First-principles data

hybrid DFT (HSE06) predicts that CdIn₄P₄Se [R3m, rhombohedral] has an atomic volume of 26.3 A^3/atom. SevenNet-l3i5 (machine-learned potential) predicts that barium aluminum tantalate [Fm3̄m, cubic] has an atomic volume of 13.1 A^3/atom. B3LYP predicts that boron nitride [F4̄3m, cubic] has an atomic volume of 5.9 A^3/atom. When BN (F-43m) is measured, the volume is 5.91 Å³/atom (diffraction). r²SCAN+rVV10 gives TiMnTe4 [P-3m1] (at 2 GPa) an atomic volume of 25.6 A^3/atom. optB88-vdW gives LaCo2B2 [I4/mmm] an atomic volume of 13.3 A^3/atom. MACE-MPA-0 (machine-learned potential) predicts that B₂MgN₄Si [I4̄2m, tetragonal] has an atomic volume of 8.2 A^3/atom. PET-MAD-S 1.6 (machine-learned potential) gives Ag₂PbSeTe₂ [Cmc2₁, orthorhombic] an atomic volume of 32.6 A^3/atom. DFT (r2SCAN) gives AlNi₂Pt₂ [C2/m, monoclinic] an atomic volume of 13.0 A^3/atom.